We ran PET-MAD-S 1.6 (machine-learned potential) on PtNi3Si4 [Pmc21] (+3% (001) biaxial strain) and found that its volume is 13 Å³ per atom.
Experiment gives Lu (P63/mmc) a band gap of 0 eV (a metal, no gap). We ran RPBE+D3 on Lu [P63/mmc] and found that its calculated band gap is 0.0 eV.
When Hf3NbO8 [Amm2] is calculated with SevenNet-0 (machine-learned potential), the bulk modulus is 164 GPa.
We ran PBEsol on Hf2GeO6 [P-3m1] and found that its volume is 10 Å³ per atom.
We ran MACE-MPA-0 (machine-learned potential) on CeRu4P12 [Im-3] (at 6 GPa) (remark: without LO-TO splitting) and found that its top optical phonon is 433 cm⁻¹.
We ran PBEsol on CuPdCo4Pt2 [P2/m] and found that its net moment is 1.0 μB per atom.
We ran r2SCAN on hcp magnesium metal and found that its density of states within about 0.2 eV of the Fermi level is 0.347 states/eV per atom and its mean Fermi velocity is 10.16 10⁵ m/s.
We ran PBE on antiperovskite Cu3PdN (+3% (110) biaxial strain) and found that its volume is 12 Å³ per atom.
When a free-standing 2D crystal of stannous oxide (SnO) (+2% in-plane uniaxial strain perpendicular to the shortest lattice vector) is calculated with LDA, the calculated smallest direct gap is 2.760 eV.
We ran PBE on ordered Mo0.5W0.5Te2 [P-6m2] (remark: doubtful: it includes the strain energy of another functional's geometry) and found that its energy of formation is -0.2 eV per atom.
When Mg3NiP2O9 [C2/m] is calculated with PBE+U, the energy of formation is -2.8 eV per atom.
We ran PBE on MnFeNi6 [P4/mmm] (uniaxially strained by +2.4% along [001]) and found that its net moment is 1.2 μB per atom.